Computed values

Crystal & Space group & Method & Lattice parameter a [Å] & Lattice constant b [Å] & Unit cell dimension c [Å] & Interaxial angle β [degrees] & experiment \\
\hline
α-thorium dicarbide & C2/c, #15 & r2SCAN & 6.743 & 4.251 & 6.744 & 103.31 & a = 6.691, b = 4.231, c = 6.744 Å (monoclinic C2/c, powder, on the paper's own axes) \\